β-AlH<sub>6</sub>Na<sub>3</sub> (Fm-3m)
functional: r2SCAN meta-GGA
formation energy: -0.23 eV per atom
experimental value: AlH6Na3 (P21/c): formation enthalpy -238 kJ/mol

AgO<sub>8</sub>RbS<sub>2</sub> (P-1)
functional: r2SCAN meta-GGA
formation energy: -1.32 eV per atom

Nb<sub>6</sub>Si<sub>5</sub> (Ibam)
functional: r2SCAN meta-GGA
colour CIELAB (L*): 76
colour CIELAB (a*): -1
colour CIELAB (b*): -1
colour CIELAB (C*): 1

Fe<sub>2</sub>Pd<sub>2</sub>PtRh (Pmc2<sub>1</sub>)
functional: r2SCAN meta-GGA
mean Bader charge (Fe): 0.84 e
mean Bader charge (Rh): -0.25 e
mean Bader charge (Pd): -0.34 e
mean Bader charge (Pt): -0.75 e